Simulation summary

DFT (PBEsol) run on FeSb2O6 (space group P-31c) finished: net magnetization = 0.5 Bohr magnetons per atom
HSE06 hybrid DFT run on Rb₃KCu₂Sb₂ (space group Pm, monoclinic) finished: calculated band gap = 1.8 eV
r2SCAN-L run on Hf2TaMoS8 (space group P3m1) (remark: doubtful: it includes the strain energy of another functional's geometry) finished: E_f = -1.3 eV per atom
DFT (PBEsol) run on Ba2CdSeO6 (space group Fm-3m) finished: GH = 64.51 GPa, aggregate Young's modulus Y (VRH) = 165.6 GPa, elastic constant C11 = 210.3 GPa, elastic constant C12 = 86.52 GPa, elastic constant C44 = 66.30 GPa, Poisson's ratio (Hill) = 0.284
OFR2 run on NbPtS₂Se₂ (space group Pm, monoclinic), at 1 GPa finished: N(E) within ~0.2 eV of EF = 0.512 states/eV per atom
SevenNet-l3i5 (machine-learned potential) run on Co₃Ni (space group Pmmn, orthorhombic) (remark: without LO-TO splitting) finished: highest phonon wavenumber at q = 0 (without LO–TO splitting) = 283 cm^-1
DFT (PBEsol) run on SmCuGe (space group Cmcm, orthorhombic) finished: atomic volume = 20 Å3/atom
WC run on YScCu₂Te₄ (space group P2/m, monoclinic) (remark: doubtful: it includes the strain energy of another functional's geometry) finished: E_f = -0.8 eV per atom
HSE06 hybrid DFT run on TiZn₂Al₅ (space group C2/m, monoclinic) finished: calculated band gap = 0.0 eV
DFT (PBEsol) run on Y₂GaAl (space group P4/mmm, tetragonal) finished: density ρ = 5.118 g cm⁻³, nearest-neighbor distance averaged over all atoms = 3.060 angstrom, lattice parameter a = 3.538 angstrom, c-axis length = 7.116 angstrom, Ga-site bond length averaged over the 8 nearest neighbours = 3.050 angstrom
DFT (PBEsol) run on TiMoRuCo3 (space group R3m) finished: atomic volume = 12 Å3/atom
DFT (PBEsol) run on Ag₂Cu₂O₃ (space group I4₁/amd, tetragonal), at 6 GPa (remark: doubtful) finished: atomic volume = 12 Å3/atom [experimental value: Ag2Cu2O3 (I41/amd) at ambient pressure: volume 13.22 Å³/atom (diffraction)]